DFT results

Q: What does GGA-PBEsol give for CaPb4Se2S3 (C2/m) (remark: doubtful)?
A: The static relative permittivity is 73.0.

Q: What does r²SCAN give for AlBNAs (R3m) (-3% biaxial strain in the (11-20) plane)?
A: The mean atomic volume is 11.8 A^3/atom.

As measured, LaSF (P4/nmm) has a band gap of 2.8 eV (optical absorption edge).
Task: estimate the TASK result for LaSF (R-3m).
Answer: calculated Eg 4.24 eV

Q: What does LAK give for ordered InP0.75As0.25 (Pmm2) (remark: doubtful: it includes the strain energy of another functional's geometry)?
A: The formation energy per atom is -0.46 eV atom⁻¹.

Q: What does r²SCAN give for Cs3KAu2AsP (Pm)?
A: The hole effective mass (harmonic mean over directions) is 1.342 m_0, the maximum zone-centre vibrational frequency of the computational cell is 290.0 cm-1 and the mixing energy relative to Cs3KAu2P2 and Cs3KAu2As2 in the Pm structure is 2.498 meV atom⁻¹.

Task: estimate the GGA-PBEsol result for BeCd2O3 (Imm2) (remark: without LO-TO splitting).
Answer: top zone-centre optical mode 749 cm-1

Task: estimate the r²SCAN result for CsAcTe2 (P63/mmc).
Answer: lattice parameter a 4.899 Å, c-axis lattice parameter 17.95 Å, crystallographic density Dx 5.476 g/cm³ and mean nearest-neighbour distance 3.494 Å

Task: estimate the r2SCAN+rVV10 result for HgSn (Pm-3m).
Answer: density of electronic states g(E) within roughly 0.2 eV on either side of the Fermi level 0.425 states/eV per atom and ⟨vF⟩ 13.44 10⁵ m/s

Q: What does HSE06 give for BaCaAg4Sn4 (Cmmm)?
A: The density of electronic states g(E) within roughly 0.4 eV on either side of the Fermi level is 0.315 states/eV per atom and the mixing energy relative to BaAg2Sn2 and CaAg2Sn2 in the I4/mmm structure is 10.05 meV atom⁻¹.

Measurements on unstrained Ti (P63/mmc) find a volume of 17.66 Å³/atom (diffraction).
Q: What does GFN1-xTB (tight binding) give for Ti (P6/mmm) (+0.75% uniaxial strain along [0001])?
A: The mean atomic volume is 18.3 A^3/atom.

Q: What does r²SCAN give for Hf2Zr2TiCrN6 (C2) (remark: not the ground state)?
A: The mean Ti–neighbor distance (6 nearest neighbors) is 2.235 Å and the mean Cr–neighbor distance (6 nearest neighbors) is 2.164 Å.

Q: What does MACE-MPA-0 (machine-learned potential) give for AgBO2 (I-42d) (remark: without LO-TO splitting)?
A: The top zone-centre optical mode is 938 cm-1.

Q: What does HSE06 give for Rh2ZnIn (P4/mmm) (-1% biaxial strain in the (110) plane)?
A: The mean atomic volume is 14.7 A^3/atom.

Task: estimate the GFN1-xTB (tight binding) result for Si2CGe (I-42d) (-1.5% biaxial strain in the (001) plane).
Answer: calculated Eg 0.78 eV

Q: What does r²SCAN give for La4SiSeS2 (P2/m)?
A: The ρ(300 K) is 25.9 micro-ohm cm.

Q: What does AM05 give for Ba2HfZrO6 (P4/mmm) (-0.8% biaxial strain in the (001) plane)?
A: The calculated minimum direct band gap is 3.339 eV.